Within TM, Ba2OsP2 (space group I4/mmm) (at 1 GPa) is found to have a calculated band-gap energy of 0.0 eV.

Within HSE06+D3, C₂H₆N₁₀S₂ (space group P1̄) is found to have a calculated band-gap energy of 3.4 eV.

V₃HfO₆ (space group R3̄) was studied in PBEsol, where its calculated band-gap energy equals 1.0 eV.

W₂TiZrC₃ (space group Cm) was studied in mBEEF, where its calculated band-gap energy equals 0.0 eV.

AlFe₂Mn (space group P4/mmm) was studied in HSE06, where its calculated band-gap energy equals 0.0 eV.

Within PBEsol, Si₃Ge₄ (space group C2/m) (at 1 GPa) is found to have a calculated band-gap energy of 0.5 eV.

Ga₄B₃P₇ (space group R3) (on the lattice of Ga4B3As7) was studied in DD-r²SCANH, where its calculated band-gap energy equals 2.1 eV.

PtWS₃Se (space group Pm) was studied in r2SCAN, where its calculated band-gap energy equals 0.0 eV.

MoMg₃O₆ (space group R3) was studied in optB88-vdW, where its calculated band-gap energy equals 2.3 eV.

Within r²SCAN+D3(BJ), C6H6N4O2 (space group P-1) (at 4 GPa) (remark: doubtful: the cell isn't fully relaxed) is found to have a calculated band-gap energy of 2.5 eV.

ordered GaAs₀.₅Sb₀.₅ (space group R3m) (+2% biaxial strain in the (10-10) plane, other dimensions held) was studied in LDA, where its calculated band-gap energy equals 0.0 eV. When unstrained GaAs0.5Sb0.5 (alloy, F-43m) is measured, the band gap is 0.81 eV.

YSc2GaN4 (space group P1) (P1 order with 50% unlike pairs) was studied in HSE06, where its calculated band-gap energy equals 1.8 eV.

Li₄BaSb₂ (space group R3̄m) was studied in r²SCAN+rVV10, where its calculated band-gap energy equals 0.8 eV.

Within HSE06, Al₅InP₃Sb₃ (space group P3m1) (+1.6% biaxial strain in the (0001) plane) is found to have a calculated band-gap energy of 0.3 eV.

Within r2SCAN, AlBNSb (space group P3m1) (at 4 GPa) is found to have a calculated band-gap energy of 0.0 eV.

Au₇Ta₅ (space group C2/m) (on the lattice of V5Au7) was studied in TM, where its calculated band-gap energy equals 0.0 eV.

Within DD-RSH-CAM, SbF3 (space group Ama2) is found to have a calculated band-gap energy of 7.2 eV. As measured, SbF3 (Ama2) has an optical gap of 4.3 eV (UV-vis-NIR absorption edge).

B6As5Sb (space group Cm) (+1% biaxial strain in the (001) plane) was studied in PBEsol, where its calculated band-gap energy equals 0.7 eV.

Within PBEsol, LiS₈ (space group Cm) (at 1.5 GPa) is found to have a calculated band-gap energy of 0.0 eV.

Within HSEsol, La2NiSnO6 (space group P4/mmm) (at 6 GPa) is found to have a calculated band-gap energy of 1.6 eV.

ordered Mg₀.₅Zn₀.₅S₀.₅Se₀.₅ (space group R3m) was studied in DSH, where its calculated band-gap energy equals 3.5 eV.

Within HSE06, W6NiGa (space group Pm-3) (+1.2% biaxial strain in the (110) plane) is found to have a calculated band-gap energy of 0.0 eV.

Within WC, rock salt CdO (+1% biaxial strain in the (110) plane) is found to have a calculated band-gap energy of 0.0 eV. In the lab, unstrained CdO (Fm-3m) shows an optical gap of 2.2 eV.

C₉H₄ClN₃S₂ (space group P2₁/c) was studied in r²SCAN+rVV10, where its calculated band-gap energy equals 1.7 eV.

δ-Al₃Pd₂ (+2.25% shear strain between [0001] and [11-20]) was studied in PBEsol, where its calculated band-gap energy equals 0.0 eV.

Within r2SCAN, RhSr₂PbO₅ (space group Immm) is found to have a calculated band-gap energy of 0.0 eV.

Within HSE06@PBE, scheelite-type WBaO₄ (space group I4₁/a) (-1.5% biaxial strain in the (001) plane) is found to have a calculated band-gap energy of 6.5 eV.

In2Ga2AsSb3 (space group P3m1) was studied in HSE06, where its calculated band-gap energy equals 0.0 eV.

Within TPSSh, LiAgB2S4 (space group I-4) (+3.38% shear strain between [110] and [001]) is found to have a calculated band-gap energy of 2.8 eV.

Within HISS, ordered CaNiSi₀.₇₅Ge₀.₂₅ (space group R3) (+1.5% biaxial strain in the (0001) plane) is found to have a calculated band-gap energy of 0.0 eV.

LaYFe2CGe2 (space group Cm) (+0.5% uniaxial strain along [100]) was studied in PBEsol, where its calculated band-gap energy equals 0.0 eV.

ordered Hf₀.₈Zr₀.₂S₁.₈Te₀.₂ (space group P3m1) was studied in HSE06+D3(BJ), where its calculated band-gap energy equals 0.0 eV.